First-principles data

compound & space group & case & functional & remark & result & expt. \\
\hline
Hg4CdSe2Te3 & Imm2 & - & DFT-LDA & without LO-TO splitting & top optical phonon 181 cm-1 & - \\
Sc$_{6}$Tl$_{2}$InS$_{3}$ & #12 & - & r2SCAN meta-GGA & - & mean distance from the Tl site to its 6 nearest neighbours 3.079 Å & - \\
CoPt$_{3}$ & #12 & (001)-plane biaxial strain: +1.2% & MEAM (force field) & - & lowest optical phonon at the zone centre (negative if imaginary) 96.03 cm⁻¹ & - \\
V$_{5}$Si & #65 & - & DFT (PBEsol) & - & density of states within about 0.2 eV of the Fermi level 0.959 states/eV per atom; shear modulus (Hill average) 63.10 GPa; Young's modulus (Hill average) 171.6 GPa; Poisson's ratio (Hill average) 0.359; longitudinal speed of sound in a polycrystal 6.849 km/s; transverse speed of sound in a polycrystal 3.208 km/s & - \\
BaPdGa$_{3}$ & #107 & - & AM05 & doubtful: it includes the strain energy of another functional's geometry & energy of formation -0.6 eV/atom & - \\
RbTaF3 & Pm-3m & -2.25% biaxial strain in the (001) plane & DFT-LDA & doubtful & energy relative to the unstrained cell 8.018 meV/atom & - \\
FeAl (iron monoaluminide) & #74 & P = 4 GPa & AM05 & - & density of states within about 0.2 eV of the Fermi level 0.910 states/eV per atom; mean Fermi velocity 2.491 10⁵ m/s; spin polarisation near the Fermi level -14.61 %; largest spin moment on one atom 1.549 μB & FeAl (Pm-3m) at ambient pressure: ordered moment = 0 μB (for Fe) \\
CaNiSiGe$_{2}$ & #107 & - & r2SCAN meta-GGA & - & resistivity times mean free path, ρλ (along c) 17.58 10⁻¹⁶ Ω m² & - \\
MgHfZnGa & #47 & (010)-plane biaxial strain: +1.5% & DFT (PBEsol) & - & volume 17 Å³/atom & - \\
NbRh$_{2}$Al & #123 & - & r2SCAN meta-GGA & - & density 9.367 g/cm³; mean distance to the nearest neighbour 2.623 Å; lattice constant a 2.888 Å; lattice constant c 6.925 Å; mean distance from the Nb site to its 12 nearest neighbours 2.825 Å & - \\
La$_{2}$SbS & #12 & - & HSE03 & - & volume 30 Å³/atom & - \\
AuAlS$_{2}$ & #15 & (001)-plane biaxial strain: +1.5% & rev-vdW-DF2 & - & theoretical smallest direct gap 1.192 eV & - \\
Zr$_{4}$PdAg & #123 & - & r2SCAN+D3(BJ) & - & energy of formation -0.3 eV/atom & - \\
PdCu$_{2}$ & #12 & - & WC & - & density of states within about 0.2 eV of the Fermi level 0.346 states/eV per atom & - \\
Ag & Fm-3m & +0.75% biaxial strain in the (110) plane & r2SCAN+D4 & - & density of states within about 0.2 eV of the Fermi level 0.256 states/eV per atom; mean Fermi velocity 14.75 10⁵ m/s; Drude plasma energy (mean over directions) 9.353 eV; resistivity times mean free path, ρλ (mean over directions) 8.488 10⁻¹⁶ Ω m²; energy relative to the unstrained cell 0.813 meV/atom; mean in-plane stress, positive in tension 1.200 GPa & unstrained Ag (Fm-3m): plasma energy = 9 eV (approximate, Drude plasma energy) \\
Hg$_{2}$Cd$_{3}$ & #12 & - & DFT (PBEsol) & - & lowest optical phonon at the zone centre (negative if imaginary) 52.93 cm⁻¹ & - \\
Sr3Ti2GeO9 & P-3m1 & - & MACE-MPA-0 (machine-learned potential) & - & energy of formation -3.0 eV/atom & - \\
CaAl2C2 & P-3m1 & -3.6% biaxial strain in the (0001) plane, other dimensions held & r2SCAN meta-GGA & - & mean distance to the nearest neighbour 2.115 Å; shortest distance from Ca to its first shell of neighbours 2.635 Å; longest distance from Ca to its first shell of neighbours 2.984 Å & - \\
SrIrO$_{6}$I & #149 & - & HSE06 hybrid DFT & without LO-TO splitting & top optical phonon 693 cm-1 & - \\
CaO$_{2}$ (calcium dioxide) & #63 & at the lattice parameters of SrO$_{2}$ & PET-OMat-S (machine-learned potential) & - & lowest optical phonon at the zone centre (negative if imaginary) 70.55 cm⁻¹ & - \\
Ta2Nb2AsP3 & Cm & - & DFT (PBEsol) & - & transverse speed of sound in a polycrystal 3.518 km/s; elastic Debye temperature 463.2 K & - \\
PtSnS$_{2}$Se & #12 & - & optB88-vdW & - & energy of formation -0.4 eV/atom & - \\
Nb5C2N3 & P-6m2 & - & PET-OMat-S (machine-learned potential) & without LO-TO splitting & top optical phonon 657 cm-1 & - \\
BaSrBiF & P4/nmm & - & SCAN+rVV10 & - & volume 32 Å³/atom & - \\